Computed values

According to r2SCAN meta-GGA, monoclinic Sr2CoO3 (space group #12) (remark: the magnetic order is undecided) has a largest site-resolved magnetic moment of 2.35 Bohr magnetons, a saturation magnetisation μ_0M_s of 0.27 T and an energy of the lowest non-ferromagnetic order relative to the ferromagnetic state of 0.6 meV per magnetic atom.

According to r2SCAN meta-GGA, LaTc2Si2 (space group I4/mmm) (remark: the magnetic order is undecided) has a largest site-resolved magnetic moment of 0.38 Bohr magnetons, a saturation magnetisation μ_0M_s of 0.00 T, an absolute spin polarisation at the Fermi level of 0.0 % and an energy of the lowest non-ferromagnetic order relative to the ferromagnetic state of -1.7 meV per magnetic atom.

In experiments on MnPtSn (F-43m), the ordered moment is 3.52 μB (cubic half-Heusler, for Mn, 2 K, powder neutron diffraction) and the saturation moment per atom is 1.17 μB (C1b). According to r2SCAN+rVV10, C1b MnPtSn has a largest site-resolved magnetic moment of 4.05 Bohr magnetons, a saturation magnetisation μ_0M_s of 0.78 T and an absolute spin polarisation at the Fermi level of 26 %.

According to r2SCAN meta-GGA, CrSI (space group P42/mmc) has a largest site-resolved magnetic moment of 2.86 Bohr magnetons, a saturation magnetisation μ_0M_s of 0.47 T and an energy of the lowest non-ferromagnetic order relative to the ferromagnetic state of 8 meV per magnetic atom.